Volume: theory against experiment

MnC4H4O4·4H2O (P-1). Experiment gives 8.60 Å³/atom (293 K, diffraction). Calculations give 8.17 Å³/atom with r2SCAN+U+rVV10.

MgCo (Fd-3m). Measurements give 15.57 Å³/atom (diffraction). Calculations give 15.24 Å³/atom with r²SCAN.

C4H6ClCuN10 (P2/c). In the lab it is 11.74 Å³/atom (292 K, diffraction). Calculations give 11.2 Å³/atom with r2SCAN+rVV10.

Rb4Hf3S14 (C2/c). Experiment gives 26.11 Å³/atom (153 K, diffraction). Calculations give 26.08 Å³/atom with r2SCAN+rVV10.

CrCl3 (P3212). Experiment gives 22.60 Å³/atom (diffraction). Calculations give 23.55 Å³/atom with rev-vdW-DF2.

Cu4O3 (I41/amd). Measurements give 12.09 Å³/atom (diffraction). Calculations give 11.83 Å³/atom with AM05, 12.02 Å³/atom with HSE, 12 Å³/atom with PBE0, 11.9 Å³/atom with r2SCAN+U, 11.83 Å³/atom with MS2, 11.87 Å³/atom with revTPSS, 12.22 Å³/atom with PET-OMat-S (machine-learned potential) and 11.72 Å³/atom with GGA-PBEsol.

C6H16I2N2Pd (C2/c). Experiment gives 10.84 Å³/atom (100 K, diffraction). Calculations give 10.75 Å³/atom with rVV10 and 10.64 Å³/atom with r2SCAN+rVV10.

C28H20F4N6 (P21/m). Measurements give 10.27 Å³/atom (150 K, diffraction), 10.30 Å³/atom (200 K, diffraction) and 10.20 Å³/atom (100 K, diffraction). Calculations give 9.405 Å³/atom with DFT-LDA, 10.07 Å³/atom with PET-OMAD-S+D3(BJ) (machine-learned potential) and 10.02 Å³/atom with rVV10.